Within PBEsol, the (11-20) HgSbTe2 surface (P-6m2, hexagonal) (film thickness 10.3 Å) (remark: doubtful) is found to have a mean density of states in a window of roughly ±0.2 eV centred on EF of 0.329 states/eV per atom.

A (110) film of GaAs (thickness: approx. 10 Å) was studied in r²SCAN, where its calculated band gap equals 1.15 eV.

Within MEAM (force field), Fe2CoNi (I-4m2, tetragonal) is found to have a Hill shear modulus of 67.25 GPa, a VRH Young's modulus of 181.1 GPa, an elastic stiffness constant C11 of 246.2 GPa, an elastic stiffness constant C12 of 181.2 GPa, an elastic stiffness constant C13 of 167.8 GPa and an elastic stiffness constant C33 of 247.7 GPa.

monoclinic ZrO2 (P21/c) was studied in PBE0@PBE, where its calculated largest gap near EF equals 6.282 eV and its calculated E_gap (HOMO-LUMO) equals 6.282 eV. Experimentally, it has a band gap of 5.5 eV.

Within r²SCAN, a Fe atom occupying a Mo lattice site in 2H-MoS2 (1-in-8 replacement) is found to have a total magnetization of the cell of 2 μB and a maximum local spin moment of 2.445 μB.

A neutral Cl monovacancy in rock salt LiCl (Li-rich environment, 54 atoms per supercell) was studied in r²SCAN (remark: doubtful: it includes the strain energy of another functional's geometry), where its defect formation energy equals 0.91 eV.

Within PBE, neutral antisite Sb on the Te sublattice (next to 3 Sb) in ScSbSeTe2 (R3m, rhombohedral) ((0001) biaxial strain ε = -1% (indexed on the ordered crystal's axes), 35 atoms per cell) is found to have a mean density of states in a window of roughly ±0.4 eV centred on EF of 0.109 states/eV per atom.

Within AM05, a neutral O vacancy (site 2 of 3) in Ta2O5 (Pbam) (28-atom cell) is found to have a calculated largest gap near EF of 2.197 eV and a calculated E_gap (HOMO-LUMO) of 0.691 eV. Experimentally, undoped Ta2O5 (phase not stated) has a band gap of 4.2 eV (300 K).

Within PET-OMat-S (machine-learned potential), the (010) surface of Nb2WMo3 (Cmm2) (4.5 Å film) is found to have a surface energy of 2.56 J m-2.

WMoS2Se2 (P-3m1, trigonal) was studied in GFN1-xTB (tight binding), where its calculated largest gap near EF equals 0.962 eV and its calculated E_gap (HOMO-LUMO) equals 0.962 eV. Experiment gives WMoS2Se2 (alloy, P63/mmc) an optical gap of 1.74 eV (nanostructure, UV-Vis absorbance).

Within r²SCAN, a sheet of MoTe2 is found to have an ionisation energy of 5.02 eV.

CaMgTi4O8 (Amm2) was studied in TPSS (remark: doubtful: it includes the strain energy of another functional's geometry), where its ΔEf equals -2.95 eV per atom.

GaAlO3 (R3c, rhombohedral) was studied in PBEsol, where its average volume per atom equals 9.1 Å³/atom.

Within HSE06, a Bi atom occupying a Sn lattice site in CdSnO3 (R32, rhombohedral) (1-in-6 replacement) (remark: doubtful: the moment doesn't fit the electron count, so bands are partly filled on this k-mesh) is found to have a total magnetization of the cell of 0.778 μB and a maximum local spin moment of 0.139 μB.

The (110) surface of MgIr2Si (Fm-3m) (8.4 Å film) was studied in r²SCAN, where its surface energy equals 1.51 J m-2.

Within LDA, the (010) monoclinic CaC2-II surface (film thickness 6.1 Å) (remark: doubtful: it includes the strain energy of another functional's geometry) is found to have a surface energy of 1.14 J m-2.

Within rev-vdW-DF2, hexagonal close-packed La is found to have a calculated band gap of 0.00 eV. Measurements on La (phase not stated) find a band gap of 0 eV (a metal, no gap).

A Zr atom occupying a Nb lattice site in VTaNbC3 (P3m1, trigonal) (1-in-4 replacement) was studied in LDA (remark: doubtful: it includes the strain energy of another functional's geometry), where its substitution energy E_sub equals -0.66 eV.

A sheet of 4H-SnSe2 (P6_3mc, hexagonal) (3-layer slab) was studied in PBE+D3(BJ) (remark: doubtful), where its ionisation energy equals 5.86 eV.

SnSiGe2O8 (Immm, orthorhombic) was studied in PBEsol, where its average volume per atom equals 9.7 Å³/atom.

A neutral Zn vacancy in ZnO (Imm2) (under -4.5% of biaxial strain in the (110) plane, 32-atom cell) was studied in PBEsol, where its average nearest-neighbor outward relaxation at the defect site equals 0.082 Å and its maximum host-atom displacement equals 0.137 Å.

the (10-10) NiFe surface (R-3m, rhombohedral) (film thickness 5.0 Å) was studied in PBE, where its WF equals 4.17 eV.

Within PBEsol, a B atom occupying a C lattice site in AuAlC2N4 (C2/m, monoclinic) (16.7% B doping) (remark: doubtful) is found to have a total magnetization of the cell of 0.185 μB and a maximum local spin moment of 0.028 μB.

HgIn2Se4 (C2) was studied in PBEsol, where its average volume per atom equals 28.3 Å³/atom. Measurements on HgIn2Se4 (I-4) find a volume of 28.00 Å³/atom (diffraction).